First-principles data

delta-NW (No. 187) (+3% biaxial strain in the (0001) plane, other dimensions held) was studied in PBE, where its DOS within ~0.2 eV of E$_F$ equals 0.548 states/eV per atom, its mean Fermi speed equals 6.582 10⁵ m/s, its E$_{strain}$ equals 43.36 meV atom⁻¹ and its mean in-plane stress (negative in compression) equals 21.49 GPa.

Ge$_7$Sn (No. 215) (on the lattice of SnSi7) was studied in MACE-MPA-0 (machine-learned potential), where its compression modulus equals 110 GPa.

Within r²SCAN, Ba$_3$O$_9$Ti$_2$Zr (No. 25) (at 4 GPa) is found to have a d$_{max}$ from Zr to its first coordination shell of 2.125 Å and a dilatation ΔV/V of -2.597 %.

Within PBEsol, CoPW (No. 62) is found to have a lattice parameter along the a axis of 5.737 Å, a lattice constant b of 3.711 Å, a lattice parameter c of 6.685 Å, a density of 12.78 g/cm^3, an average nearest-neighbour interatomic distance of 2.236 Å and a shortest center-to-vertex distance in the Co coordination polyhedron of 2.169 Å.

MoO$_9$W$_2$ (No. 65) (-1% biaxial strain in the (001) plane) was studied in PBE, where its E$_{strain}$ equals 4.669 meV atom⁻¹ and its mean in-plane stress (negative in compression) equals -4.570 GPa.

Within AM05, AsGaInN (No. 160) is found to have a DOS within ~0.2 eV of E$_F$ of 0.092 states/eV per atom.

Within HSE06@PBE, GeO$_4$Si (No. 12) (on the lattice of HfSiO4) is found to have a calculated minimum vertical band gap of 2.013 eV.

AlTa (No. 123) was studied in r²SCAN, where its compression modulus equals 166 GPa.

Within PBEsol, In2GaAlN4 (Cm) (+2.4% biaxial strain in the (001) plane, other dimensions held) is found to have a m$_e$* of 0.09 m₀.

Within PBE, Hf$_2$N$_5$Zr$_3$ (No. 139) is found to have a DOS within ~0.2 eV of E$_F$ of 0.316 states/eV per atom.

beta-GaN (+3% biaxial strain in the (110) plane) was studied in rev-vdW-DF2, where its mean atomic volume equals 12.3 A^3/atom. In experiments on unstrained GaN (P63mc), the volume is 11.52 Å³/atom (diffraction).

Within LDA, PtSTe (No. 156) (on the lattice of SnSTe) (remark: doubtful: the gap is so narrow that the bands may be crossed or inverted) is found to have a calculated minimum vertical band gap of 0.856 eV.

B1 HfN (-1.5% biaxial strain in the (001) plane, other dimensions held) was studied in r²SCAN, where its DOS within ~0.2 eV of E$_F$ equals 0.282 states/eV per atom and its mean Fermi speed equals 11.46 10⁵ m/s.

Within PBE, rutile O$_2$Sn (No. 136) (remark: without LO-TO splitting) is found to have a top zone-centre optical mode of 682 1/cm. In experiments on O2Sn (P42/mnm), the highest zone-centre phonon is 776 cm⁻¹ (rutile, B2g Raman).

BiRh$_2$ (No. 225) was studied in LDA (VWN), where its DOS within ~0.2 eV of E$_F$ equals 0.487 states/eV per atom and its mean Fermi speed equals 6.117 10⁵ m/s.

B20 AlPt (at 6 GPa) was studied in SevenNet-l3i5 (machine-learned potential), where its mean atomic volume equals 14.4 A^3/atom.

Within PBE+D3, BaIn$_2$ (No. 129) (-3% uniaxial strain along [110]) is found to have a σ$_{uniaxial}$ (tensile > 0) of -1.254 GPa.

Within PET-MAD-S 1.6+D3(BJ) (machine-learned potential), 2H-SnS2 (P-3m1) (+1% uniaxial strain along [1-100]) is found to have a mean atomic volume of 23.0 A^3/atom.

Within PBEsol, LaB3O6 (C2/c) (+2.4% biaxial strain in the (001) plane, other dimensions held) is found to have a directionally averaged hole effective mass (harmonic mean) of 2.074 m₀, an E$_{strain}$ of 8.893 meV atom⁻¹ and a mean in-plane stress (negative in compression) of 5.599 GPa.

MgHfO3 (Cmce) was studied in PBE, where its heat of formation equals -3.07 eV/atom.

hexagonal Cl$_3$La (No. 176) was studied in r²SCAN, where its lattice parameter along the a axis equals 7.534 Å, its lattice parameter c equals 4.374 Å, its density equals 3.788 g/cm^3 and its average nearest-neighbour interatomic distance equals 2.954 Å. Experimentally, it has a = 7.483, c = 4.364 Å (hexagonal) and a density of 3.84 g/cm³ (298 K).

Within PBEsol, GeN$_4$Sn$_2$ (No. 11) (remark: doubtful) is found to have a directionally averaged hole effective mass (harmonic mean) of 4.369 m₀.

Within GLLB-SC, a nanosheet of MoSe$_6$W$_2$ (on the lattice of W2MoS6) (remark: doubtful) is found to have a m$_e$* of 0.52 m₀.

Within r²SCAN, C$_2$Ge$_2$Si$_3$Sn (No. 6) (+1.2% shear strain between [001] and [010]) (remark: doubtful: the k-mesh, or the interpolation on it, may be too coarse) is found to have a DOS within ~0.2 eV of E$_F$ of 0.209 states/eV per atom.